Calculated properties

When ilmenite TiFeO3 (R-3, No. 148) is calculated with DFT (r2SCAN), the max. atomic spin moment m_s is 3.627 Bohr magnetons. Experiment gives it an ordered moment of 4 μB (for Fe, approximate, neutron diffraction). When NaLi2MoF6 (R-3, No. 148) (+1.5% [0001] uniaxial strain) is calculated with TASK, the max. atomic spin moment m_s is 2.714 Bohr magnetons. When Mg2V2I3Br5 (Cm, No. 8) is calculated with HLE17 (remark: not the ground state), the max. atomic spin moment m_s is 2.832 Bohr magnetons. We ran B3LYP on NaMnSb (P4/nmm) and found that its max. atomic spin moment m_s is 4.519 Bohr magnetons. In the lab, it shows an ordered moment of 4.08 μB (for Mn, at 24 K, by neutron diffraction).